First-principles data

Calculations on Ga2Al2N3P in Pmm2 with DFT-LDA yield a unit cell dimension a of 3.307 Å, a length of lattice vector b of 3.309 Å, a lattice parameter c of 9.192 Å, a density of 4.399 g cm⁻³ and an avg. NN distance r$_{NN}$ of 1.971 Å.
Calculations on SrO$_2$ (strontium dioxide) in I4/mmm (in the unit cell of BaO$_2$) with DFT-LDA yield a hole effective mass (harmonic mean over directions) of 2.264 mₑ.
Calculations on MnRu3 in R-3m with r2SCAN meta-GGA (remark: not the ground state; doubtful: it includes the strain energy of another functional's geometry) yield a ΔH$_f$ of 0.30 eV per atom.
With PET-OMAD-S (machine-learned potential), we obtain for TaCuAl in Amm2 an atomic volume of 14.2 A^3/atom.
With DFT (PBEsol), we obtain for D022 TaAl3 in I4/mmm a density of 6.971 g cm⁻³, an avg. NN distance r$_{NN}$ of 2.709 Å, a unit cell dimension a of 3.831 Å, a lattice parameter c of 8.502 Å and a mean bond length between the Ta site and its 12 nearest neighbours of 2.810 Å. Experimentally, TaAl3 (I4/mmm) has a density of 7.02 g/cm³ (given as specific gravity) and a = 3.84, c = 8.56 Å (DO22).
With PET-MAD-S 1.6 (machine-learned potential), we obtain for ReMoO6 in P4/mmm (+1% biaxial strain in the (001) plane) an atomic volume of 13.6 A^3/atom.
Calculations on In$_3$P$_2$Sb in Imm2 with BLYP (remark: without LO-TO splitting) yield a highest optical phonon frequency at Γ of 283 cm⁻¹. Measurements on In3P2Sb (alloy, F-43m) find a highest zone-centre phonon of 295 cm⁻¹ (film, room-temperature Raman scattering).
With PET-OMat-S (machine-learned potential), we obtain for PdFe$_2$Co in P-6m2 an atomic volume of 12.6 A^3/atom.
Calculations on MnFeNi$_2$ in P4/mmm with RPBE yield an atomic volume of 11.9 A^3/atom.
Calculations on chalcopyrite magnesium germanium diarsenide with MS2 yield a hole effective mass (harmonic mean over directions) of 0.202 mₑ.
Calculations on Mn2SbBr in R3m with rev-vdW-DF2 yield a near-Fermi-level density of states (DOS, window half-width ≈ 0.2 eV) of 0.526 states/eV per atom, a mean Fermi velocity ⟨v$_F$⟩ of 2.419 10⁵ m/s and a maximum spin magnetic moment on a single atom of 3.015 Bohr magnetons.
Calculations on Pb$_3$Si$_5$ in Cm with PET-MAD-S 1.6 (machine-learned potential) yield an atomic volume of 25.9 A^3/atom.